Calculated properties

CaHfPb2O6 (space group P4mm) was studied in DFT-HSE06, where its mean atomic volume equals 14.5 Å^3/atom.

Within DFT-PBEsol, SrBi2Se6 (space group P-31m) is found to have a mean atomic volume of 30.8 Å^3/atom.

HgCdTe2 (space group P6_3mc) was studied in DFT-PBEsol, where its formation energy per atom equals -0.25 eV per atom.

Hf3V2C3N2 (space group I4/mmm) was studied in DFT-PBEsol, where its mean atomic volume equals 10.7 Å^3/atom.

Within DFT-PBEsol, Ir3Co (space group I4/mmm) (-1% uniaxial strain along [001]) is found to have a longitudinal stress in uniaxial tension (+) or compression (−) of -4.245 GPa.

Within r2SCAN+D3(BJ), TaS2 (space group P-6m2) is found to have a mean atomic volume of 19.4 Å^3/atom. In experiments on TaS2 (Fmm2), the volume is 35.06 Å³/atom (diffraction).

Within N12, Sb4Te3 (space group R-3m) (-1.5% uniaxial strain along [11-20]) is found to have a calculated bandgap of 0.00 eV.

Within PET-OMat-S (machine-learned potential), Ti2W5 (space group C2/m) (-0.8% uniaxial strain along [010]) is found to have a ΔE vs. the undeformed cell of 0.780 meV per atom and a longitudinal stress in uniaxial tension (+) or compression (−) of -1.934 GPa.

C2H9N11O8 (space group C2/c) was studied in vdW-DF3-opt2, where its mean atomic volume equals 9.0 Å^3/atom. As measured, it has a volume of 9.46 Å³/atom (293 K, diffraction).

Within HSEsol, Y4Pd2ZnGa (space group R-3m) is found to have a mean atomic volume of 21.6 Å^3/atom.

NiCu2 (space group C2/m) (at 16 GPa) was studied in DFT-r2SCAN, where its DOS within ~0.2 eV of EF equals 0.621 states/eV per atom.

Within DFT-HSE06, higher manganese silicide Mn4Si7 is found to have an effective mass of electrons of 1.45 m0.